Computed values

| Formula | Space group | Case | experiment | Functional | Remark | Calculated band gap [eV] |
|---|---|---|---|---|---|---|
| AgBr | Fm-3m | on the lattice of AgCl | unstrained AgBr (NaCl structure, Fm-3m): band gap 2.6 eV (298 K) | r²SCAN+D4 | - | 1.29 |
| FeIr | R-3m | (0001) biaxial strain, ε = -3% | - | PBE | - | 0.00 |
| ordered In0.5Ga0.5P | P-4m2 | cell parameters taken from InGaAs2 | unstrained In0.5Ga0.5P (alloy, F-43m): band gap 1.9 eV (295 K) | PBE | - | 0.00 |
| ordered Hg0.5Cd0.5S0.5Te0.5 | P3m1 | - | - | LDA | - | 0.00 |
| Ge2COS | Cc | (001) biaxial strain, ε = -0.75% | - | PBE0@PBE | - | 3.28 |
| Sc2Sn2O7 | Fd-3m | - | - | PBE | - | 2.74 |
| α-cesium chloride | Pm-3m | ε_biax = +1.5% in the (111) plane, all other strains zero | unstrained CsCl (Pm-3m): band gap 8.2 eV | B3PW91 | - | 6.97 |
| Sr2ZrSnO6 | C2/m | (001) biaxial strain, ε = +0.75% | - | HSE06@PBE | - | 5.48 |
| SnBi2Sb2Te7 | P3m1 | - | - | PBE0@PBE | doubtful: the step to a band edge, which was taken from another method's bands, may not hold here | 0.78 |
| Cu2PI | P3m1 | - | - | PBEsol+D3(BJ) | - | 0.00 |
| tetragonal SrHfO3 | I4/mcm | +4.5% biaxial strain in the (001) plane, other dimensions held | unstrained SrHfO3 (cubic perovskite, Pm-3m): band gap 6.1 eV | HSE06@PBE | - | 5.56 |
| Sc3InN4 | C2/m | -1.5% biaxial strain in the (001) plane, other dimensions held | - | revPBE | - | 1.02 |